Calculated properties

[r2SCAN+rVV10] monoclinic Sr2GaSiP in P21/m, No. 11: nearest neighbours (Ga–P) = 2.28 Å, nearest neighbours (Ga–Si) = 2.47 Å, nearest neighbours (Sr–P) = 2.92 Å
[hybrid DFT (HSE06)] monoclinic ZnCrO(PO4) in C2/c, No. 15: computed least direct gap = 4.31 eV
[DFT (r2SCAN)] Mn2VGe in P4/mmm: nearest neighbours (Mn–Ge) = 2.66 Å, nearest neighbours (Mn–V) = 2.66 Å
[DFT (r2SCAN)] tetragonal V2CoAl in I4/mmm, No. 139: unscreened plasma energy of free electrons = 2.58 eV, least unscreened plasma energy over polarisations = 1.94 eV, lowest plasmon = 19.20 eV, sunlight absorbed by an opaque piece = 41 %, daylight through a 10 nm film = 13 %, width of hyperbolic range = 0.00 eV
[DFT (r2SCAN)] La8IrPt2C in P2/m: computed band gap with spin-orbit coupling = 0.00 eV
[r2SCAN+rVV10] triclinic C17H13AgClN3S in P-1, No. 2: electron mass (at 2° from c) = 3.5 m_e, electron mass (at 14° from b) = 8.5 m_e
[DFT (r2SCAN)] rhombohedral ScPuO4 in R-3m, No. 166: net moment = 0.50 μB per atom
[DFT (r2SCAN)] rhombohedral Sc2Mg2Au3 in R-3m, No. 166: interband ε2 (0.5 eV) = 41, interband ε2 (0.75 eV) = 46, interband ε2 (1 eV) = 55, interband ε2 (1.25 eV) = 41, interband ε2 (1.5 eV) = 26, interband ε2 (2 eV) = 16
[r2SCAN+rVV10] monoclinic C16H15FN2Pd in C2/c, No. 15: hole mass (along c) = 5.1 m_e, hole mass (along b) = 33 m_e
[DFT (r2SCAN)] hexagonal Sc6Sb2P in P-62m, No. 189: wavelength (dip in reflectance) = 500 nm, reflectance (dip in reflectance) = 34 %
[DFT (r2SCAN)] tetragonal La5Si3 in I4/mcm, No. 140: volume = 28.4 Å³ per atom [experiment: volume = 28.05 Å³/atom (diffraction)]
[r2SCAN+rVV10] HgPu2Br6 in C2/m: energy of formation = -1.60 eV per atom